Task: estimate the PBEsol result for the (001) surface of InP (P42/mnm) (14.6 Å film).
Answer: E_vac − E_CBM 4.39 eV
As measured, InP (cubic, F-43m) has an electron affinity of 4.38 eV.

Task: estimate the PBEsol result for the (010) ScSbTe3 surface (Pnma) (4.2 Å thick film).
Answer: E_vac − E_CBM 4.31 eV

Task: estimate the HSE06+D3 result for a 2D sheet of TaNaBr6 (C2/m) (2L).
Answer: E_vac − E_CBM 4.73 eV

Q: What does HSE06 give for a (11-20) surface slab of TlLi2AsI6 (about 11 Å thick, orientation given in the ordered crystal's axes, with chlorine in place of the outermost iodine) (remark: doubtful: a label or description may not fit the structure that was computed)?
A: The E_vac − E_CBM is 4.10 eV.

Task: estimate the r²SCAN result for a (100) surface slab of Al2SrTe4 (thickness t ≈ 12 Å (ordered-cell indices)).
Answer: E_vac − E_CBM 3.61 eV

Task: estimate the r²SCAN result for the (11-20) ThNa2F6 surface (P-31m) (11.3 Å thick film).
Answer: E_vac − E_CBM 1.57 eV

Q: What does r²SCAN give for a (010) surface slab of YbF3 (t ≈ 10 Å, outermost F atoms replaced with H) (remark: 4f levels left out)?
A: The E_vac − E_CBM is 3.63 eV.

Task: estimate the PBEsol+D3(BJ) result for the (100) AlNaI4 surface (I-4) (17.8 Å thick film).
Answer: E_vac − E_CBM 2.76 eV

Task: estimate the HSE06 result for a Na atom occupying a Li lattice site in a sheet of PdLi2I6 (1 out of 8).
Answer: E_vac − E_CBM 5.27 eV

Task: estimate the r²SCAN result for the (110) Al2GeTe surface (I-42d) (14.8 Å thick film).
Answer: E_vac − E_CBM 4.30 eV

Task: estimate the r²SCAN result for the (100) TlNa2PS4 surface (I-42m) (7.0 Å thick film).
Answer: E_vac − E_CBM 3.19 eV

Q: What does rVV10 give for a 2D sheet of PtTeCl2 (P-1) (4L)?
A: The E_vac − E_CBM is 5.94 eV.

Task: estimate the HSE12s result for the (101) surface of scheelite-type LuVO4 (I41/a) (4.5 Å film).
Answer: E_vac − E_CBM 2.88 eV

Task: estimate the HISS result for the (001) surface of MgSnGe2O6 (C2/c) (8.0 Å film).
Answer: E_vac − E_CBM 3.17 eV

Q: What does LDA give for the (100) Ba4AsBr5 surface (Immm) (9.7 Å thick film)?
A: The E_vac − E_CBM is 1.81 eV.

Q: What does HISS give for the (100) surface of Fr4OCl2 (I4/mmm) (11.6 Å film)?
A: The E_vac − E_CBM is 1.10 eV.

Q: What does PBEsol give for the (100) surface of FrLiHgSe2 (I-4m2) (4.4 Å film)?
A: The E_vac − E_CBM is 3.17 eV.

Q: What does r²SCAN give for the (100) surface of CuMoO4-III (P-1) (13.9 Å film) (remark: not the ground state)?
A: The E_vac − E_CBM is 5.02 eV.

Task: estimate the HISS result for the (100) surface of HfGeO4 (P-421m) (9.2 Å film).
Answer: E_vac − E_CBM 3.35 eV

Task: estimate the LDA result for the (100) ordered In0.8Ga0.2As surface (I-4) (19.0 Å thick film).
Answer: E_vac − E_CBM 4.07 eV

Task: estimate the r2SCAN+SOC result for the (010) NaO2Br surface (P21/c) (17.0 Å thick film).
Answer: E_vac − E_CBM 2.21 eV

Task: estimate the BEEF-vdW result for a 2D sheet of ZrBrCl (R3m) (2L) (remark: doubtful).
Answer: E_vac − E_CBM 3.98 eV

Task: estimate the PBEsol result for the (100) Ba2SbSnP surface (P21/m) (14.7 Å thick film).
Answer: E_vac − E_CBM 2.80 eV

Q: What does HSE06+D3(BJ) give for a 2D sheet of SbAt3 (R-3) (layer number N = 1)?
A: The E_vac − E_CBM is 4.00 eV.

Task: estimate the r²SCAN result for the (001) surface of MnO2 (Fd-3m) (4.0 Å film) (remark: not the ground state).
Answer: E_vac − E_CBM 5.46 eV
When MnO2 (β, P42/mnm) is measured, the electron affinity is 5.29 eV (pyrolytic, high vacuum after heat treatment).

Q: What does PBEsol give for the (11-20) surface of SrAuP (P-6m2) (4.3 Å film)?
A: The E_vac − E_CBM is 2.83 eV.

Task: estimate the LDA result for the (010) Bi2AgO3F surface (P21/m) (5.3 Å thick film).
Answer: E_vac − E_CBM 3.48 eV

Q: What does HSE06 give for the (100) AlCsH2 surface (Cmcm) (8.9 Å thick film)?
A: The E_vac − E_CBM is 2.11 eV.

Task: estimate the TPSS result for the (001) CdTe surface (Pnma) (15.3 Å thick film).
Answer: E_vac − E_CBM 3.96 eV
When CdTe (F-43m) is measured, the electron affinity is 4.28 eV.

Task: estimate the EV93 result for the (100) BiAlSr2O6 surface (I4/m) (5.6 Å thick film).
Answer: E_vac − E_CBM 3.32 eV

Q: What does r²SCAN give for the (010) ZnHg4CdS6 surface (Cm) (6.1 Å thick film)?
A: The E_vac − E_CBM is 4.41 eV.

Q: What does PBEsol give for the (100) surface of Ag2HgGeTe4 (I-42m) (9.5 Å film)?
A: The E_vac − E_CBM is 4.84 eV.